{"formula": "titanium manganese silicide (Ti2Mn3Si)", "sg": "P6_3/mmc", "case": "neutral missing Si atom (V_{Si}), 36 atoms per supercell", "xc": "r²SCAN", "mean outward relaxation of the nearest neighbours around the defect [Å]": -0.083, "largest host-atom relaxation distance [Å]": 0.092}
{"formula": "mercury indium selenide (Hg2InSe)", "sg": "C2/m", "case": "(010) surface plane, 10.2 Å thin film", "xc": "HSE06", "theoretical electronic band gap [eV]": 0.3}
{"formula": "ScHfRuCo", "sg": "P4mm", "xc": "HSE06", "electronic DOS in a window of about ±0.2 eV centered on the Fermi energy [states/eV per atom]": 0.311, "spin polarization near EF [%]": 38.15}
{"formula": "Ga6AlAs4Sb3", "sg": "Cm", "case": "neutral Ga-on-As antisite (site 1 of 4), 42-atom cell", "xc": "r²SCAN", "mean outward relaxation of the nearest neighbours around the defect [Å]": -0.035, "largest host-atom relaxation distance [Å]": 0.042}
{"formula": "Pt", "case": "(311) surface plane, 3.5 Å thin film", "measured": "bulk Pt (Fm-3m): band gap = 0 eV (a metal, no gap)", "xc": "HSE12s", "theoretical electronic band gap [eV]": 0.0}
{"formula": "L12 Rh3Ti", "case": "Y substitutional on Ti (Y_{Ti}), doped with 12.5% yttrium", "xc": "r²SCAN", "unit-cell edge length a [Å]": 3.846, "⟨dNN⟩ (dopant site, 12-fold coordination) [Å]": 2.810, "lattice volume change on a per-atom basis [%]": 2.013}
{"formula": "HfNi4P4TiZr", "sg": "Pm", "xc": "PBEsol", "theoretical electronic band gap [eV]": 0.0}
{"formula": "intermetallic Ti4Mo3", "case": "film with its surfaces parallel to the (10-11) planes, approximately 11 Å thick, {433} in cubic notation, with niobium replacing the outermost titanium", "xc": "HSE06", "theoretical electronic band gap [eV]": 0.0}
{"formula": "hafnium arsenide (HfAs)", "sg": "Cmcm", "case": "(001) surface plane, 17.5 Å thin film", "xc": "BEEF-vdW", "γ_surf [J m-2]": 1.8}
{"formula": "lanthanum nickel nitride (La2NiN2)", "sg": "I4/mmm", "case": "neutral missing Ni atom (V_{Ni}), 25 atoms per supercell", "xc": "PBEsol+DMFT", "maximum dynamically screened moment of a d shell in the paramagnetic state [μB]": 0.021, "highest instantaneous on-site magnetic moment of the d electrons [μB]": 0.832}
{"formula": "lanthanum tin germanide (La5SnGe2)", "sg": "Fmmm", "case": "neutral interstitial O (O_{i}), 32 atoms per supercell", "xc": "HSE06", "electronic DOS in a window of about ±0.4 eV centered on the Fermi energy [states/eV per atom]": 0.753}
{"formula": "sodium tin iodide (Na2SnI4)", "sg": "Cmmm", "xc": "PBEsol", "bulk modulus K [GPa]": 11}